First-principles data

HISS gives orthorhombic LaAg$_2$Ca (space group Immm) an average DOS within approximately ±0.4 eV of the Fermi level of 0.634 states/eV per atom.
GGA-PBEsol predicts that orthorhombic InPt$_2$Mg (space group Pmm2) has a lowest optical phonon frequency at Γ (imaginary shown as negative) of 38.11 cm⁻¹.
GGA-PBEsol predicts that tetragonal Cu$_2$AuY$_3$ (space group P4/mmm) has an enthalpy of formation of -0.44 eV/atom.
WC gives cubic Si (space group Ia-3) (at 4.5 GPa) a volume of 17.5 Å³/atom. When Si (Ia-3) at ambient pressure is measured, the volume is 18.26 Å³/atom (diffraction).
HSE06 predicts that rhombohedral HgCd$_3$Sb$_4$P$_4$ (space group R3m) has a volume of 23.6 Å³/atom.
PBEsol+U predicts that orthorhombic CrAuO$_2$ (space group Cmcm) has a computed energy gap of 1.12 eV.
HSE06 predicts that rhombohedral NiIrSi$_4$ (space group R-3m) has an elastic constant C$_{33}$ of 296.3 GPa, an elastic constant C$_{44}$ of 47.03 GPa, a polycrystalline Poisson's ratio ν (Hill average) of 0.379, a v$_L$ (polycrystal) of 5.878 km/s, an aggregate shear-wave velocity V$_S$ of 2.593 km/s and a Debye temperature from elastic constants of 360.8 K.
HSE12 gives orthorhombic GaMo (space group Cmcm) an average DOS within approximately ±0.2 eV of the Fermi level of 0.542 states/eV per atom and a mean Fermi velocity ⟨v$_F$⟩ of 5.037 10⁵ m/s.
r²SCAN gives monoclinic Mg$_5$CaSe$_6$ (space group Cm) a highest Γ-point phonon frequency of the simulation cell of 297.4 cm⁻¹ and a formation energy referenced to the F-43m phases of MgSe and CaSe of 15.64 meV atom⁻¹.
GGA-PBEsol predicts that tetragonal TlNa$_2$SbSe$_4$ (space group I-42m) has a volume of 29.5 Å³/atom.
r²SCAN gives monoclinic In$_2$RbCsI$_6$ (space group Cm) (remark: doubtful) a m$_e$* of 1.41 mₑ.
GGA-PBEsol gives La2Ir2Ni (space group Immm) a volume of 20.3 Å³/atom.
PET-OMAD-S (machine-learned potential) predicts that α-GeTe (space group R3m) (+5.4% shear strain between [11-20] and [1-100]) has a strain-induced change in total energy of 7.914 meV atom⁻¹ and a shear component of the stress tensor of 1.788 GPa.
N12 gives tetragonal Pd$_2$Zr (space group I4/mmm) a volume of 16.9 Å³/atom.
SevenNet-l3i5 (machine-learned potential) gives triclinic SnAu$_2$GeAs$_2$ (space group P1) a highest Γ-point phonon frequency of the simulation cell of 236.4 cm⁻¹ and a formation energy referenced to the C2 phases of AuSnAs and AuGeAs of 5.579 meV atom⁻¹.
rev-vdW-DF2 predicts that RuAl2 (space group Fddd) (+1% biaxial strain in the (100) plane, other dimensions held) has a strain-induced change in total energy of 3.547 meV atom⁻¹ and a half-trace of the in-plane stress tensor (compression negative) of 3.964 GPa.